How well do first-principles methods describe CeCr2Al20 (Fd-3m)?

### Volume
| source | value | notes |
|---|---|---|
| r²SCAN | 16.15 Å³/atom | calculated |
| experiment | 16.54 Å³/atom | 298 K, diffraction |